Calculations on NaRhSe2 (R-3m) with DFT-LDA yield a lowest zone-center optical phonon frequency (negative if imaginary) of 118.9 cm⁻¹.
With r2SCAN+rVV10, we obtain for 2H-vanadium(IV) sulfide a DOS near EF (about ±0.2 eV) of 0.155 states/eV per atom, a spin polarisation near the Fermi level of -56.96 % and a highest spin moment of any atom of 0.962 μB.
Calculations on W3SSe5 (P3m1) (on the lattice of Zr3SSe5) with r2SCAN+rVV10 (remark: without LO-TO splitting) yield a highest optical phonon frequency at Γ of 268 cm⁻¹.
With AM05+U, we obtain for CdZn₂S₃ (I-4m2) a directional harmonic mean hole mass ⟨1/mh*⟩⁻¹ of 0.381 m_0.
Calculations on SrCa3Ag6Ga2 (R3m) with N12 yield a V/N of 21.8 A^3/atom.
With r²SCAN, we obtain for CaYCuSe3 (Cmcm) a formation enthalpy of -1.74 eV atom⁻¹.
Calculations on BaO₄I₂ (Ccce) with SevenNet-l3i5 (machine-learned potential) (remark: doubtful: the cell is unstable against strain in DFT) yield a B0 of 23 GPa.
Calculations on Nb2Ni3Co (R-3m) (at 5 GPa) with HSE yield a DOS near EF (about ±0.2 eV) of 1.014 states/eV per atom.
Calculations on InGa2Bi3 (I-4m2) with SG4 yield a V/N of 33.6 A^3/atom.
With optB86b-vdW, we obtain for Rh₄SbAs₃Se₄ (R3) a directional harmonic mean hole mass ⟨1/mh*⟩⁻¹ of 0.341 m_0.
With WC, we obtain for LaAu₄In (F-43m) a calculated band gap Eg of 0.00 eV.
With PBE0, we obtain for KSeO₄ (P-1) a Hill-averaged shear modulus GH of 8.83 GPa, a modulus of elasticity (Hill average) of 22.77 GPa, a maximum phonon frequency at Γ (simulation cell) of 988.0 cm⁻¹, a polycrystalline Poisson's ratio ν (Hill average) of 0.289, a longitudinal sound velocity vl (polycrystalline) of 3.283 km/s and a vt (polycrystal) of 1.789 km/s.
With r²SCAN, we obtain for Sr₂Rh₂GeSi (P4mm) a ρab (phonon-limited, 300 K) of 27.24 micro-ohm cm, a phonon-induced electrical resistivity in the c direction at 300 K of 19.04 micro-ohm cm, an electron-phonon coupling constant λ of 0.234 and an electronic mean free path at T = 300 K of 9.940 nm.
Calculations on AgCu2AsTe4 (I-42m) (+1.6% biaxial strain in the (001) plane) with GGA-PBEsol yield a DOS near EF (about ±0.2 eV) of 0.302 states/eV per atom, a total energy per atom referenced to zero strain of 2.318 meV per atom and a ⟨σ∥⟩ (tension positive) of 0.846 GPa.
Calculations on YAg₂Al₃ (P6/mmm) with TPSS yield a V/N of 18.6 A^3/atom.
Experiment gives PdLi (Pm-3m) a volume of 13.31 Å³/atom (diffraction). Calculations on CsCl-type PdLi (Pm-3m) with BEEF-vdW yield a V/N of 13.7 A^3/atom.